DFT results

With PBE+D3(BJ), we obtain for monoclinic In₃GaSe₃S (Pm) a formation energy of -0.51 eV/atom.
Calculations on tetragonal HfZrTi₂O₈ (P422) with r²SCAN yield a formation energy of -3.58 eV/atom.
Calculations on FeB-type YPt with r²SCAN (remark: doubtful: it includes the strain energy of another functional's geometry) yield a formation energy of -1.37 eV/atom. Experimentally, it has a formation enthalpy of -208 kJ/mol (powder, direct synthesis calorimetry at 1473 K).
Calculations on hexagonal LaNbGe₃ (P6₃/mmc) with r²SCAN (remark: doubtful: it includes the strain energy of another functional's geometry) yield a formation energy of -0.67 eV/atom.
With vdW-DF, we obtain for TaVP2 (Imm2) (remark: doubtful: it includes the strain energy of another functional's geometry) a formation energy of -0.75 eV/atom.
Calculations on monoclinic TiW₂SnS₈ (C2/m) with PET-MAD-S 1.6 (machine-learned potential) yield a formation energy of -0.82 eV/atom.
Calculations on chalcopyrite CuInSe2 (I-42d) with PET-MAD-S 1.6 (machine-learned potential) yield a formation energy of -0.55 eV/atom. As measured, it has a formation enthalpy of -200 kJ/mol, or -0.52 eV/atom.
With GGA-PBEsol, we obtain for monoclinic SnSi₅GeC₅ (Pm) a formation energy of 0.21 eV/atom.
Calculations on sulvanite-type copper tantalum sulfide with GGA-PBE yield a formation energy of -0.62 eV/atom.
With PET-OMAD-S (machine-learned potential), we obtain for rhombohedral Bi₅Sb₃ (R3m) a formation energy of 0.00 eV/atom.
With PBE+D3(BJ), we obtain for a 2D sheet of trigonal Pt₃Se₄Te₂ (P3m1) (1 layer) a formation energy of -0.29 eV/atom.
With PET-OMAD-S (machine-learned potential), we obtain for YSc4N5 (C2/m) a formation energy of -2.02 eV/atom.
Calculations on Mo3Sn (P63/mmc) with PET-OMat-S (machine-learned potential) yield a formation energy of 0.16 eV/atom.
With r²SCAN+D3(BJ), we obtain for monoclinic Sb₄Se₃Te₃ (C2/m) a formation energy of -0.20 eV/atom.
With LDA, we obtain for orthorhombic Al₂PAs (Pmc2₁) a formation energy of -0.53 eV/atom.
With PET-OMAD-S (machine-learned potential), we obtain for Cd2HgZn2SeS4 (Cm) a formation energy of -0.59 eV/atom.
With GGA-PBEsol, we obtain for O3-sodium cobalt oxide (R-3m) a formation energy of -1.35 eV/atom.
Calculations on monoclinic ZrWN₂O₂ (C2/m) with BLYP (remark: doubtful: it includes the strain energy of another functional's geometry) yield a formation energy of -1.98 eV/atom.
Calculations on B11 ZrAg (P4/nmm) with PET-OMAD-S (machine-learned potential) yield a formation energy of -0.15 eV/atom.
Calculations on W2TaMo (Ama2) with PET-OMat-S (machine-learned potential) yield a formation energy of 0.08 eV/atom.
With r²SCAN, we obtain for monoclinic In₂Ga₂PSbAs₂ (C2) (remark: doubtful: it includes the strain energy of another functional's geometry) a formation energy of -0.35 eV/atom.
With PBE+D3(BJ), we obtain for In2Sb2Se3Te3 (Cm) a formation energy of -0.27 eV/atom.
With SevenNet-0 (machine-learned potential), we obtain for tetragonal KLaZrSnO₆ (I4/mmm) a formation energy of -2.68 eV/atom.
With r²SCAN, we obtain for Mg2Zn2S3Se (P3m1) a formation energy of -1.28 eV/atom.